DFT (LDA) run on cubic CdNiS₂ [Fd-3m] (remark: doubtful) finished: DOS within ~0.4 eV of E_F = 0.615 states/eV per atom
DFT-PBE run on orthorhombic TaNbAsP [Imm2], (001)-plane biaxial strain: +0.8% finished: longest Ta–neighbour distance in the first coordination sphere = 2.627 angstrom, strain perpendicular to the (001) plane = -0.746 %
PET-OMat-S (machine-learned potential) run on Ga2Al2N3Sb [Pm] finished: lowest zone-center optical phonon frequency (negative if imaginary) = 81.41 cm^-1
DFT-PBEsol run on tetragonal Fe₂Co₃Ni₃ [P-4m2], shear strain of +1.5% between the [110] and [001] directions finished: DOS within ~0.2 eV of E_F = 0.757 states/eV per atom, spin polarisation in the vicinity of the Fermi level = -54.46 %, largest local spin magnetic moment μ_spin = 2.679 Bohr magnetons, strain energy per atom = 1.282 meV per atom, shearing stress (τ) = 2.563 GPa
LAK run on tetragonal BaCaZr₂O₆ [P4/mmm], with the lattice vectors of SrCaZr₂O₆ (remark: doubtful) finished: harmonic average of the effective mass of holes over crystal directions = 1.330 mₑ
DFT-PBEsol run on FePt2Ni [P4/mmm] finished: direction-averaged ρλ = 7.988 10⁻¹⁶ Ω m², basal-plane ρλ = 7.691 10⁻¹⁶ Ω m², c-axis resistivity–mean free path product = 8.655 10⁻¹⁶ Ω m²
DFT-PBEsol run on spinel MnCr₂S₄ [Fd-3m] (remark: not the ground state) finished: largest local spin magnetic moment μ_spin = 4.098 Bohr magnetons; vs experiment: ordered moment 4.7 μB (for Mn, at 4.2 K, by neutron diffraction)
DFT (LDA) run on SnSi7 [P21/m], -1.6% uniaxial strain along [001] finished: mean atomic volume = 21.0 A^3/atom
DFT-PBEsol run on orthorhombic PtNiSi₂ [Pmn2₁], uniaxial strain ∥ [010]: +1% finished: DOS within ~0.2 eV of E_F = 0.263 states/eV per atom, strain energy per atom = 0.774 meV per atom, tension-positive uniaxial stress = 1.809 GPa
PET-MAD-S 1.6 (machine-learned potential) run on trigonal ScGaN₂ [P3m1] finished: E_f = -1.24 eV per atom
DFT-r2SCAN run on tetragonal TiVZn₆ [P4/mmm], uniaxial strain ∥ [110]: +0.5% finished: mean atomic volume = 14.1 A^3/atom
DFT-PBEsol run on RbHg4As3 [P4/mmm], on the lattice of CsHg4As3 (remark: doubtful: it relaxed to a cell whose proportions differ from the given one's by over 8%) finished: DOS within ~0.2 eV of E_F = 0.328 states/eV per atom
DFT-PBE run on monoclinic SbTaF₈ [C2/m] (remark: doubtful) finished: harmonic average of the effective mass of holes over crystal directions = 0.738 mₑ
PET-MAD-S 1.6 (machine-learned potential) run on monoclinic Zr₂N₂O [P2₁/m], (001)-plane biaxial strain: -3% finished: mean atomic volume = 12.3 A^3/atom
DFT (LDA) run on tetragonal YInN₂ [I4₁/amd] finished: computed minimum direct energy gap = 1.595 eV
MACE-MPA-0 (machine-learned potential) run on CrTiCN [Pmmm], +3% shear strain between [010] and [001] finished: strain energy per atom = 2.543 meV per atom, shearing stress (τ) = 3.066 GPa
CHGNet 0.3.0+D3(BJ) (machine-learned potential) run on cubic YNiBi [F-43m], with the lattice vectors of YPtBi (remark: without LO-TO splitting) finished: top zone-centre optical mode = 93 cm^-1
MACE-MPA-0 (machine-learned potential) run on monoclinic Ga₄AlN₅ [C2/m] finished: lowest zone-center optical phonon frequency (negative if imaginary) = 114.6 cm^-1
DFT-PBEsol run on tetragonal Sr₂MnFeO₆ [P4/mmm], shear strain of +0.75% between the [110] and [001] directions finished: DOS within ~0.2 eV of E_F = 0.275 states/eV per atom, spin polarisation in the vicinity of the Fermi level = 32.23 %, largest local spin magnetic moment μ_spin = 2.791 Bohr magnetons, strain energy per atom = 0.214 meV per atom, shearing stress (τ) = 0.846 GPa
DFT-PBEsol run on Co5Pt2Cu [P3m1], +1.5% biaxial strain in the (0001) plane finished: DOS within ~0.2 eV of E_F = 0.928 states/eV per atom, spin polarisation in the vicinity of the Fermi level = -62.61 %, largest local spin magnetic moment μ_spin = 1.867 Bohr magnetons, mean in-plane stress σ_∥ (positive = tensile) = 6.508 GPa
GW (G0W0@PBE) run on gamma-CuI [F-43m] finished: computed minimum direct energy gap = 1.722 eV; vs experiment: band gap 3.0 eV
RPBE run on orthorhombic CoPtPdNi [Pmmm] (remark: doubtful: it includes the strain energy of another functional's geometry) finished: E_f = 0.02 eV per atom
rVV10 run on Fe2OSe [P4/mmm] (remark: not the ground state; without LO-TO splitting) finished: top zone-centre optical mode = 526 cm^-1
DFT-PBEsol run on orthorhombic Co₂NiCu [Pmm2], (001)-plane biaxial strain: -1.2% finished: DOS within ~0.2 eV of E_F = 1.049 states/eV per atom, average Fermi velocity = 2.544 10⁵ m/s, spin polarisation in the vicinity of the Fermi level = -69.91 %, largest local spin magnetic moment μ_spin = 1.604 Bohr magnetons, strain energy per atom = 3.545 meV per atom, mean in-plane stress σ_∥ (positive = tensile) = -4.488 GPa